Cu2MnSiSe4 (I-42m), B substituting for Si, 1 in 4 / r²SCAN+rVV10 / net spin moment of the cell 19 μB / largest spin moment on one atom 4.379 μB
AuCu2Sn3 (P63/mmc), neutral Au-on-Cu antisite, 36-atom cell, from the pure elements / vdW-DF2 (remark: doubtful: it includes the strain energy of another functional's geometry) / formation energy 0.73 eV
BaGeAs2O8 (C2/m, no. 12), neutral point defect Ge_As, supercell size: 36 atoms / DD-r²SCANH / computed gap between filled and empty levels 4.490 eV / net spin moment of the cell 1 μB / largest spin moment on one atom 0.820 μB
monoclinic tungsten diphosphide, point defect Ag_W, 6.25% Ag-doped / TM / density of states within about 0.4 eV of the Fermi level 0.345 states/eV per atom
BiInMn2O6 (R3, no. 146), point defect Sn_Bi, sublattice concentration 1/4 / DFT-r2SCAN / computed gap between filled and empty levels 0.000 eV
Ge3Si13 (C2), neutral Ge vacancy (site 2 of 2), 48-atom cell, Ge-rich / DFT-r2SCAN / formation energy 3.91 eV
γ-magnesium orthosilicate, point defect Sn_Mg, sublattice concentration 1/16 / DFT-HSE06 / computed widest gap near the Fermi level 3.060 eV / computed gap between filled and empty levels 3.038 eV [observed: undoped Mg2SiO4 (Pnma): optical gap = 8.4 eV (optical absorption and reflectivity)]
Sc5As4S (100) (I4/m, no. 87), thickness t = 8.5 Å / DFT-HSE06 (remark: doubtful: it includes the strain energy of another functional's geometry) / surface energy 1.00 J/m2
FePd3Ni2 (P2/m, no. 10) / DFT-PBEsol (remark: doubtful: it relaxed to a cell whose proportions differ from the given one's by over 8%) / density of states within about 0.4 eV of the Fermi level 1.037 states/eV per atom / spin polarisation near the Fermi level -53.18 % / shear modulus (Hill average) 88.50 GPa / Young's modulus (Hill average) 232.3 GPa / largest spin moment on one atom 3.163 μB / Poisson's ratio (Hill average) 0.312
EuFeO3 (100) (Pnma, no. 62), thickness t = 5.3 Å / DFT-HSE06 (remark: not the ground state) / ionization potential 5.33 eV
Ca2LaAu2 (100) (P4/mbm, no. 127), thickness t = 11.8 Å / DFT-r2SCAN / work function 2.95 eV
La2Pd3NiGa2 (P3m1, no. 156), point defect Hf_La (14-fold site), sublattice concentration 1/8 / DFT-PBEsol / density of states within about 0.4 eV of the Fermi level 0.573 states/eV per atom
Ru2Rh2NiAl5, thin (110)-oriented layer, ~8 Å thick, outermost Ru replaced by Cu / vdW-DF3-opt1 / density of states within about 0.2 eV of the Fermi level 0.406 states/eV per atom
Pd8Al7Ir (P1, no. 1), near configuration / DFT-PBEsol / interaction energy of the pair (negative for attraction) -0.838 eV
ordered Ge2.5Si1.5C3 (P1, no. 1), neutral point defect Si_C (site 4 of 6), relative to the pure elements, supercell of 28 atoms / MACE-MPA-0 (machine-learned potential) / formation energy 0.68 eV
SrIrZn2 (P63/mmc), (10-10) surface, 11.2 Å film / DFT-r2SCAN / surface energy 1.09 J/m2
Al2NP (Pmc2_1, no. 26) / DFT-HSE06 / volume 14.7 Å³/atom
BaMgAsF (P4/nmm), (100) surface, 6.5 Å film / r²SCAN+SOC / electron affinity 2.44 eV
CaPdZnGa (R3m, no. 160) / SevenNet-0 (machine-learned potential) / lowest optical phonon at the zone centre (negative if imaginary) 53.82 cm⁻¹
ordered GaP0.6As0.4 (Imm2, no. 44), neutral point defect V_P (site 2 of 2), supercell size: 50 atoms / DFT-r2SCAN / mean outward shift of the defect site's first shell of neighbours -0.126 Å / largest shift of a host atom 0.496 Å
Cd3Zn13Au2Se12Te6 (P1), close pair / DFT-r2SCAN (remark: doubtful: the reference from which the result counts may be unsound) / interaction energy of the pair (negative for attraction) -0.858 eV
Fe2CoSnN (P4/mmm), neutral Fe vacancy, 30-atom cell / DFT-r2SCAN / density of states within about 0.4 eV of the Fermi level 0.621 states/eV per atom / spin polarisation near the Fermi level -31.84 % / net spin moment of the cell 28.32 μB / largest spin moment on one atom 2.370 μB
MgCdZn4S6 (P3m1), neutral Mg-on-Zn antisite (site 3 of 4), 36-atom cell, from the pure elements / vdW-DF2 (remark: doubtful: it includes the strain energy of another functional's geometry) / formation energy -1.22 eV
Sr3Ca4 (I4/mmm, no. 139), neutral point defect V_Ca (next to 8 Ca and 6 Sr), in the calcium-rich limit, using a cell of 35 atoms / DFT-HSE06 (remark: doubtful: it includes the strain energy of another functional's geometry) / formation energy 0.69 eV